First-principles data

| Crystal | Symmetry | System | Theory | Remark | Result | lab value |
|---|---|---|---|---|---|---|
| PbH₂GeO₄ | I4̄2d | - | vdW-DF-cx | - | direction-averaged hole mass mh (harmonic mean) 1.967 m₀ | - |
| In₂Ga₃AlN₆ | Cm | - | GFN1-xTB (tight binding) | - | minimum optical phonon frequency ω_min at the Γ point (imaginary modes negative) 65.95 cm-1 | - |
| CuPt-ordered GaP₀.₅As₀.₅ | R3m | under biaxial strain of +1% in the (0001) plane | GGA-PBEsol | - | strain component in the direction normal to (0001) -0.440 % | - |
| CsMn2P2 | I4/mmm | - | WC | doubtful: the run may have ended in a false, metastable or unconverged electronic or spin state | near-Fermi-level density of states (DOS, window half-width ≈ 0.2 eV) 0.684 states/eV per atom; near-EF spin polarization -66.69 %; largest local magnetic moment (spin contribution) 1.751 Bohr magnetons | ordered moment = 2.94 μB (for Mn, at 3.5 K, by neutron diffraction, on a powder) |